Computed values

crystal, symmetry, case, functional, remark, result, experimental value
HfN, Fm-3m, on the lattice of TiN, DFT (PBEsol), -, N(E) within ~0.2 eV of E_F 0.239 states/eV per atom; average electron speed at the Fermi level 13.04 10⁵ m/s, -
Mg3Cd4SeTe6, Cm, +1% biaxial strain in the (001) plane, LAK, -, computed minimum vertical band gap 2.033 eV, -
S3Sb4Se3, Pmc2_1, -, PBE+D3(BJ), -, electron effective mass m* 0.39 m_0, -
rock-salt MgO, -, -1.5% [111] uniaxial strain, rigid-ion Morse (force field), -, mean atomic volume 9.5 Å^3/atom, "unstrained MgO (Fm-3m): volume = 9.35 Å³/atom (300 K, diffraction)"
stishovite (O2Si), P4_2/mnm, -3.6% [110] uniaxial strain, DFT (PBEsol), -, static k value 10.1, unstrained O2Si (amorphous): static permittivity = 3.9 (298 K)
GaInS2, P6_3mc, -, PBE+D3(BJ), -, mean atomic volume 23.8 Å^3/atom, -
K2NbO6Ta, R3m, 6 GPa, SevenNet-l3i5 (machine-learned potential), -, mean atomic volume 12.8 Å^3/atom, -
L11 CuNi, R-3m, -, DFT (PBEsol), -, N(E) within ~0.2 eV of E_F 0.863 states/eV per atom; average electron speed at the Fermi level 3.463 10⁵ m/s, -
Be, P63/mmc, -, RPBE, -, mean atomic volume 8.2 Å^3/atom, volume = 8.11 Å³/atom (diffraction)
Al2AsP, P-4m2, "uniaxial ε_[001] = +3%, ε_⊥ = 0", DFT-LDA, without LO-TO splitting, ω_max(Γ) 402 1/cm, -
Co4GeHgMn2, R-3m, -, SevenNet-l3i5 (machine-learned potential), -, elastic stiffness constant C44 32.78 GPa; Poisson's ratio (Hill) 0.407; polycrystalline longitudinal elastic wave velocity v_l 4.832 km s⁻¹; shear sound speed (polycrystalline) 1.913 km s⁻¹; θ_D from the mean sound velocity 277.8 K, -
CuAu-ordered AsGa2P, P-4m2, "(001) biaxial strain, ε = -1.5%", DFT (PBEsol), -, mean atomic volume 21.0 Å^3/atom, -